DFT results

- AuNi2Sn2 in P3m1, (11-20)-oriented surface, 8.5 Å slab: DFT-PBEsol theoretical band gap 0.00 eV
- As8InPbSi2Zn4 in Amm2: DFT-PBEsol theoretical band gap 0.00 eV
- AgLa2Ni2 in P4/mbm, (101)-oriented surface, 11.8 Å slab: HISS theoretical band gap 0.00 eV
- Ge3MoNb4 in I4/mcm: DFT-HSE06 theoretical band gap 0.00 eV
- MnP-type PtGe in Pnma, (110) surface, 9.4 Å film: DFT-r2SCAN theoretical band gap 0.00 eV; vs experiment: bulk PtGe (Pnma): band gap 0 eV (a metal, no gap)
- NbCu2Zn3 in P4/mmm: DFT-HSE06 theoretical band gap 0.00 eV
- In5NP4 in R3m, (11-20)-oriented surface, 6.1 Å slab: HISS theoretical band gap 1.82 eV
- In2Rh3Ti in P4/mmm: WC theoretical band gap 0.00 eV